Simulation summary

compound  space group  case  theory  remark  result  observed
Tl9SmTe6  I4/m  -  r2SCAN+rVV10  4f levels left out  theoretical band gap 0.68 eV  -
BiInS3  Pnma  -  the study of doping limits (r2SCAN, against HSE06's band edges)  -  n-type doping limit below the conduction-band bottom 0.03 eV  -
NaCl-type scandium monoselenide  -  -  r2SCAN+rVV10  -  energy of formation -1.83 eV/atom  -
ramsdellite-type titanium dioxide  -  -  HSE06  -  volume 11.3 Å³/atom  volume 11.43 Å³/atom (diffraction)
lime (calcium oxide)  -  (100) facet  band alignment (HSE06, as a correction to r2SCAN+rVV10)  -  margin for making hydrogen at pH 7 by HSE06 4.36 eV; margin for making oxygen at pH 7 by HSE06 -0.27 eV; limiting margin for splitting neutral water by HSE06 at the most stable face -0.27 eV  -
ThIrAl  P-62m  -  r2SCAN  -  net moment 0.00 μB/atom  -
BaAg2SnTe4  I222  -  r2SCAN  -  net moment 0.00 μB/atom  -
Fe6Ge6Ho  Cmcm, #63  -  r2SCAN  -  bulk modulus 130 GPa  -
intermetallic Sc$_2$NiAl$_8$  P4/mmm  -  MS2  -  energy of formation -0.46 eV/atom  -
Ba$_2$MgTe$_3$ (barium magnesium telluride)  Pnma  -  r2SCAN+rVV10  -  net moment 0.00 μB/atom  -
Ag2Ga2Te3S  C2  Ge on S's site  r2SCAN+rVV10, against HSE06's band edges  -  defect's acceptor level, above the valence-band top 0.84 eV; defect's deepest level, from the nearer band edge 0.60 eV  -
Hg2GeTe4  I-4  neutral Ge vacancy, Ge-rich  r2SCAN+rVV10  -  defect formation energy 1.84 eV  -
Cu4MnTe4  I-42m  -  r2SCAN  -  energy of formation -0.19 eV/atom  -
ordered ZnTe$_{0.875}$S$_{0.125}$  F$\bar{4}$3m  -  HSE06  -  theoretical band gap 1.66 eV  -
Mg$_4$Al$_6$O$_{12}$Te  I$\bar{4}$3m  (310) facet  r2SCAN  may be polar  surface energy 1.78 J/m2  -
MgTiN2  R-3m  -  r2SCAN+rVV10  -  density 4.28 g/cm³; energy above competing phases -126 meV/atom; cohesive energy 5.71 eV/atom  -
Rb$_2$CaCl$_4$ (rubidium calcium chloride)  I4/mmm  -  r2SCAN  -  theoretical band gap 5.58 eV  -
RhW7S16  Amm2  -  rev-vdW-DF2  -  density 7.27 g/cm³; energy above competing phases 98 meV/atom; states at Fermi level 0.11 per eV per atom  -
NaTc$_3$Sb$_2$ (sodium technetium antimonide)  C2/m  -  r2SCAN  -  surface energy of the lowest termination of the easiest face 0.28 J/m²  -
Li2InAlTe4  I-4  -  r2SCAN+rVV10  -  theoretical least direct gap 2.31 eV  -
Bi$_8$MoSb$_3$S$_{16}$Br$_4$  P$\bar{1}$  -  r2SCAN+rVV10  -  largest atomic moment 1.91 μB; magnetisation 0.00 T; lead of parallel spins over the best other order -12 meV per magnetic atom  -
intermetallic LaSn$_2$  Cmmm  -  r2SCAN+rVV10  -  theoretical band gap 0.00 eV  -
PrThN$_2$ (praseodymium thorium nitride)  P4/mmm  -  r2SCAN  -  energy of formation -1.65 eV/atom  -
NbRhP (niobium rhodium phosphide)  Pnma  (013) facet  r2SCAN  -  surface energy 2.02 J/m2  -